r²SCAN run on EuBeGe [P63/mmc, no. 194] finished: theoretical band gap = 0.00 eV
r2SCAN+U+V run on NiCoF6 [P21/c, no. 14], element: Ni finished: average U value from linear response theory with r²SCAN = 7.94 eV, r2SCAN linear-response inter-site V averaged over the ligands = 1.31 eV
HSE06 run on RbScHf2O6 [P3m1, no. 156] finished: theoretical Eg (direct) = 5.33 eV
PBE run on BaLa2CoO5 [I4/mcm, no. 140] finished: ρ_calc = 6.58 g/cm3, decomposition energy (negative if stable) = 64 meV/atom, cohesive energy = 6.07 eV per atom
r²SCAN run on LiCoPdF6 [P42nm, no. 102] finished: theoretical Eg (direct) = 0.58 eV
r2SCAN+U run on B1 LiBr finished: ρ_calc = 3.50 g/cm3; vs expt.: density 3464 kg/m³ (298 K)
r²SCAN run on TiCoRuGe [F-43m, no. 216] finished: volume = 13.2 A^3/atom
r2SCAN+rVV10 run on Be6As3P [P42/nmc] finished: ΔEf = -0.21 eV per atom
r2SCAN+rVV10 run on CuAuI2 [C2/m, no. 12] finished: ΔEf = -0.06 eV per atom
r²SCAN run on CoCrO4 [I-4, no. 82] finished: volume = 19.7 A^3/atom; vs expt.: CoCrO4 (Cmcm): volume 11.92 Å³/atom (diffraction)
r2SCAN+rVV10 run on K2CoO2 [Pnma] finished: maximum magnetic moment on an individual atom = 2.16 Bohr magnetons, spontaneous magnetization = 0.00 T, energy gain of the FM state over the most stable alternative spin configuration = -100.4 meV per magnetic atom
evGW0 run on vacancy-ordered double perovskite K2PdCl6 [Fm-3m, no. 225] finished: theoretical band gap = 3.46 eV
r²SCAN run on Ho2PtCu3Si4 [P-4m2, no. 115] finished: volume = 15.8 A^3/atom
r2SCAN+rVV10 run on ZrSiSe [P4/nmm, no. 129] finished: volume = 18.6 A^3/atom; vs expt.: volume 18.30 Å³/atom (diffraction)
r²SCAN run on Na2CoIrO4 [Imma, no. 74] finished: ΔEf = -1.36 eV per atom
r²SCAN run on Li2RaZn2O4 [C2/m, no. 12] finished: ρ_calc = 6.48 g/cm3, decomposition energy (negative if stable) = 29 meV/atom, cohesive energy = 4.07 eV per atom
HSE06 run on Tl3GeTe3 [R-3] finished: theoretical band gap = 1.05 eV
HSE06 with spin-orbit coupling run on KLiBi2Te4 [R-3m, no. 166] finished: difference between the direct and fundamental band gaps (HSE06+SOC) = 0.08 eV, HSE06 energy gap without minus with spin-orbit interaction = 0.89 eV
optB88-vdW run on Li7NdC2 [P4/mmm, no. 123] (remark: 4f levels left out) finished: theoretical band gap = 0.00 eV
r²SCAN run on CsRbV2F6 [P-6m2, no. 187] finished: net spin moment = 0.00 Bohr magnetons per atom
r2SCAN+U+rVV10 run on VTcBr2Cl4 [Cm, no. 8] finished: volume = 25.4 A^3/atom
r²SCAN run on La2AsTe [I41/amd] finished: ρ_calc = 6.23 g/cm3, decomposition energy (negative if stable) = -25 meV/atom, cohesive energy = 5.11 eV per atom, total DOS at the Fermi energy = 0.43 per eV per atom
r²SCAN run on NiMnO(SO4) [Imma] finished: ρ_calc = 4.07 g/cm3, decomposition energy (negative if stable) = 118 meV/atom, cohesive energy = 4.62 eV per atom
r2SCAN+D4 run on S18Cl2 [C2, no. 5] finished: ΔEf = -0.03 eV per atom
r2SCAN+rVV10 run on RbAl2NbO6 [P-31m] finished: Debye average elastic wave velocity (vm) = 1.86 km s⁻¹, fastest elastic wave speed in any crystal direction = 8.42 km s⁻¹, speed of the slowest acoustic mode in its slowest direction = 0.74 km s⁻¹, polycrystalline specific acoustic impedance ρv_L = 19.7 MRayl, Cahill minimum thermal conductivity κ_min at 300 K = 0.90 W m⁻¹ K⁻¹
PBE run on Ta3W2Ge3B [P63/mcm, no. 193] finished: ρ_calc = 14.06 g/cm3, decomposition energy (negative if stable) = 91 meV/atom, cohesive energy = 6.75 eV per atom, total DOS at the Fermi energy = 0.59 per eV per atom
r2SCAN+rVV10 run on FeBrCl [P63mc, no. 186] finished: ρ_calc = 4.12 g/cm3, decomposition energy (negative if stable) = 7 meV/atom, cohesive energy = 3.49 eV per atom
r²SCAN run on MgCN2 [R-3m, no. 166] finished: ρ_calc = 2.46 g/cm3, decomposition energy (negative if stable) = -317 meV/atom, cohesive energy = 5.48 eV per atom
r2SCAN+U+rVV10 run on AgFeOBr2 [P21/m, no. 11] finished: volume = 21.5 A^3/atom
r²SCAN run on tetragonal InTe [I4/mcm] finished: volume = 33.3 A^3/atom; vs expt.: InTe (Fm-3m): volume 29.22 Å³/atom (diffraction)
PBE run on double perovskite Ba2FeMoO6 [Fm-3m] finished: net spin moment = 0.40 Bohr magnetons per atom; vs expt.: net moment 0.39 μB/atom (give or take 0.1, with Fe on 1.5% of the Mo sites, at 5 K, by SQUID magnetometry, on a polycrystal)
r²SCAN run on RbSrBi [Pnma, no. 62] finished: volume = 44.3 A^3/atom